[DFT (PBEsol)] Mo2V2FeCoGa2 (#115): enthalpy of formation = -0.01 eV atom⁻¹
[DFT (r2SCAN)] Co2Pd2Cu3 intermetallic (#44): electronic DOS in a window of about ±0.2 eV centered on the Fermi energy = 0.572 states/eV per atom, spin polarization near EF = -49.05 %, largest single-site spin moment (m_max) = 2.097 Bohr magnetons
[EAM (force field)] NiAg6 (R-3m): mean atomic volume = 16.8 Å^3/atom
[HSE06@PBE] HfOS (P213), -1.5% uniaxial strain along [001]: calculated band gap = 4.02 eV
[DFT (r2SCAN)] Sc5As4Se (Immm): a-axis lattice constant = 3.876 Å, cell parameter along the b axis = 5.473 Å, lattice constant c = 19.39 Å, D_calc = 4.873 g/cc, mean distance to the closest neighbouring atom = 2.711 Å
[PBEsol+D3(BJ)] Cd2SeTe (P-4m2): calculated band gap = 0.48 eV
[DFT (r2SCAN)] Rb3SeO4F (#140): conduction-band effective mass = 0.59 mₑ
[r2SCAN+D3(BJ)] C40 TiSi2, (10-10) in-plane biaxial strain of +2%: electronic DOS in a window of about ±0.2 eV centered on the Fermi energy = 0.376 states/eV per atom, strain-induced change in total energy = 13.81 meV atom⁻¹, average in-plane normal stress (+ tensile, − compressive) = 7.848 GPa
[DFT (r2SCAN)] NbCo3Al2 intermetallic (#123): enthalpy of formation = -0.39 eV atom⁻¹
[PBEsol+DMFT] MnRuCoGa intermetallic (#160), at the lattice parameters of MnRuIrGa: maximum PM-phase persistent d-shell moment = 3.279 Bohr magnetons, maximum equal-time d-shell moment = 3.508 Bohr magnetons
[DFT (r2SCAN)] TaTi3C2V2 (#25): mean atomic volume = 14.2 Å^3/atom
[vdW-DF] La2Pd4GaAl3 (P-4m2), -1.2% uniaxial strain along [001]: electronic DOS in a window of about ±0.2 eV centered on the Fermi energy = 0.646 states/eV per atom
[DFT (PBEsol)] MnPd3Zn4 (P4/mmm), -2% biaxial strain in the (001) plane: electronic DOS in a window of about ±0.2 eV centered on the Fermi energy = 0.444 states/eV per atom, spin polarization near EF = -9.43 %, largest single-site spin moment (m_max) = 2.796 Bohr magnetons, strain-induced change in total energy = 1.187 meV atom⁻¹, average in-plane normal stress (+ tensile, − compressive) = -0.447 GPa
[r2SCAN+D4] C6H5FN2 (#2), under an applied pressure of 3 GPa (remark: doubtful): conduction-band effective mass = 4.63 mₑ
[MACE-MPA-0+D3(BJ) (machine-learned potential)] Sb2Se2Te (#166), +2% strain along the [11-20] axis, no transverse cell relaxation: strain-induced change in total energy = 2.329 meV atom⁻¹, tension-positive uniaxial stress = 1.309 GPa
[HISS] CF3I (Cmce), at 1.5 GPa: conduction-band effective mass = 4.76 mₑ
[PET-OMat-S (machine-learned potential)] Ta3W6Mo2 (C2/m): mean atomic volume = 16.6 Å^3/atom
[DFT (PBEsol)] iron nitride Fe3N2 (#167), ↑↑ spin arrangement: mean atomic volume = 8.4 Å^3/atom
[DFT (r2SCAN)] B13N2 (#166): mean atomic volume = 7.2 Å^3/atom; vs measured: volume = 7.00 Å³/atom (297 K, diffraction)
[DFT (r2SCAN)] Sr3Ru2O7 (I4/mmm): mean atomic volume = 13.1 Å^3/atom; vs measured: volume = 12.96 Å³/atom (diffraction)
[evGW@r2SCAN] Sr2Ti3O8 (C2/m): calculated direct band gap = 5.992 eV
[DFT (PBEsol)] TiPd2NiGe2 (P-4m2): enthalpy of formation = -0.37 eV atom⁻¹
[PBEsol+DMFT] scandium niobium oxide ScNb2O6 (#4): maximum PM-phase persistent d-shell moment = 0.218 Bohr magnetons, maximum equal-time d-shell moment = 1.410 Bohr magnetons, m*/m_band = 1.274
[DFT (r2SCAN)] K4Au2PBi (#38), -1% [100] uniaxial strain: mean atomic volume = 32.0 Å^3/atom
[DFT (PBEsol)] RhC6N6H3 (#162), (0001) in-plane biaxial strain of -1.2%: directionally averaged hole effective mass (harmonic mean) = 2.704 mₑ, strain-induced change in total energy = 0.313 meV atom⁻¹, average in-plane normal stress (+ tensile, − compressive) = -0.184 GPa
[rVV10] Sc2BiSbTe6 (#8): enthalpy of formation = -0.67 eV atom⁻¹
[MACE-MPA-0 (machine-learned potential)] gallium boride GaB2 (#191): bulk modulus B = 209 GPa
[DFT (PBEsol)] potassium sulfide K2S3 (#36): distance from potassium to the furthest atom in its first coordination sphere = 3.579 Å
[DFT (PBEsol)] VFe intermetallic (#129): enthalpy of formation = -0.14 eV atom⁻¹
[DFT (LDA)] Li2GeO3 (#36): calculated direct band gap = 3.794 eV; vs measured: optical gap = 6.0 eV
[PET-OMat-S (machine-learned potential)] Ti4PdCu intermetallic (#123): enthalpy of formation = -0.28 eV atom⁻¹
[DFT (PBEsol)] Pb4Cd2Se5Te (#164) (remark: without LO-TO splitting): highest optical phonon frequency at Γ = 152 1/cm